MACE-MPA-0 (machine-learned potential) run on YGe3 (I4/mmm), on the lattice of YSi3 finished: elastic constant C44 = 60.28 GPa, Poisson's ratio (Hill average) = 0.354, longitudinal speed of sound in a polycrystal = 5.703 km/s, transverse speed of sound in a polycrystal = 2.710 km/s, elastic Debye temperature = 348.5 K
MACE-MPA-0 (machine-learned potential) run on tetragonal IrCu3Al4 (P4/mmm) finished: elastic constant C44 = 83.25 GPa, Poisson's ratio (Hill average) = 0.372
PET-MAD-S 1.6 (machine-learned potential) run on rhombohedral Cd5S2SeTe2 (R-3m) finished: elastic constant C44 = 30.67 GPa, Poisson's ratio (Hill average) = 0.306, longitudinal speed of sound in a polycrystal = 3.860 km/s, transverse speed of sound in a polycrystal = 2.042 km/s, elastic Debye temperature = 236.4 K
PET-OMat-S (machine-learned potential) run on wurtzite HgSe finished: elastic constant C44 = 12.21 GPa, Poisson's ratio (Hill average) = 0.339, longitudinal speed of sound in a polycrystal = 2.769 km/s, transverse speed of sound in a polycrystal = 1.367 km/s, elastic Debye temperature = 145.7 K [experimental value: HgSe (F-43m): Poisson's ratio 0.361 (isotropic average of measured elastic constants), Debye temperature 151 K (from elastic constants, 10 MHz pulse-echo elastic constants)]
PET-MAD-S 1.6 (machine-learned potential) run on Sr2CN2Cl2 (P-3m1) finished: elastic constant C44 = 6.32 GPa, Poisson's ratio (Hill average) = 0.305, longitudinal speed of sound in a polycrystal = 3.508 km/s, transverse speed of sound in a polycrystal = 1.857 km/s, elastic Debye temperature = 215.9 K
SevenNet-l3i5 (machine-learned potential) run on tetragonal AgCu2SbSe4 (I-42m) finished: elastic constant C44 = 16.15 GPa, Poisson's ratio (Hill average) = 0.383, longitudinal speed of sound in a polycrystal = 3.552 km/s, transverse speed of sound in a polycrystal = 1.545 km/s, elastic Debye temperature = 177.8 K
EAM (force field) run on FeCo3Au3 (R3m) finished: elastic constant C44 = 44.74 GPa, Poisson's ratio (Hill average) = 0.371, longitudinal speed of sound in a polycrystal = 4.034 km/s, transverse speed of sound in a polycrystal = 1.829 km/s, elastic Debye temperature = 255.9 K
hybrid DFT (HSE06) run on tetragonal Fe2CoGe (P4/mmm) (remark: doubtful) finished: elastic constant C44 = 86.60 GPa, Poisson's ratio (Hill average) = 0.269
SevenNet-0 (machine-learned potential) run on tetragonal V2FeIr9 (P4/mmm) (remark: not the ground state) finished: elastic constant C44 = 118.3 GPa, Poisson's ratio (Hill average) = 0.364, longitudinal speed of sound in a polycrystal = 4.791 km/s, transverse speed of sound in a polycrystal = 2.214 km/s, elastic Debye temperature = 308.1 K
PET-OMAD-S (machine-learned potential) run on rhombohedral InSc3N4 (R3m) finished: elastic constant C44 = 38.84 GPa, Poisson's ratio (Hill average) = 0.350, longitudinal speed of sound in a polycrystal = 6.790 km/s, transverse speed of sound in a polycrystal = 3.259 km/s, elastic Debye temperature = 447.5 K
PET-MAD-S 1.6 (machine-learned potential) run on rhombohedral Hg3Zn2Te5 (R3m) finished: elastic constant C44 = 13.80 GPa, Poisson's ratio (Hill average) = 0.332, longitudinal speed of sound in a polycrystal = 3.001 km/s, transverse speed of sound in a polycrystal = 1.504 km/s, elastic Debye temperature = 157.1 K
MACE-MPA-0 (machine-learned potential) run on trigonal Ni2RhAl3 (P3m1) finished: elastic constant C44 = 55.90 GPa, Poisson's ratio (Hill average) = 0.323, longitudinal speed of sound in a polycrystal = 5.816 km/s, transverse speed of sound in a polycrystal = 2.974 km/s, elastic Debye temperature = 417.3 K
SevenNet-l3i5 (machine-learned potential) run on tetragonal Hf4Cr2IrRh (P4/mmm) finished: elastic constant C44 = 19.10 GPa, Poisson's ratio (Hill average) = 0.428, longitudinal speed of sound in a polycrystal = 3.793 km/s, transverse speed of sound in a polycrystal = 1.342 km/s, elastic Debye temperature = 176.3 K
PET-OMat-S (machine-learned potential) run on AlCoNi2C (P4/mmm) finished: elastic constant C44 = 47.78 GPa, Poisson's ratio (Hill average) = 0.347, longitudinal speed of sound in a polycrystal = 6.737 km/s, transverse speed of sound in a polycrystal = 3.260 km/s, elastic Debye temperature = 496.7 K
PET-OMat-S (machine-learned potential) run on YZn2Ga6 (P6/mmm) finished: elastic constant C44 = 6.54 GPa, Poisson's ratio (Hill average) = 0.412, longitudinal speed of sound in a polycrystal = 3.264 km/s, transverse speed of sound in a polycrystal = 1.265 km/s, elastic Debye temperature = 160.0 K
PET-OMat-S (machine-learned potential) run on rhombohedral Fe2Co2In (R-3m) finished: elastic constant C44 = 55.07 GPa, Poisson's ratio (Hill average) = 0.322, longitudinal speed of sound in a polycrystal = 5.134 km/s, transverse speed of sound in a polycrystal = 2.629 km/s, elastic Debye temperature = 371.7 K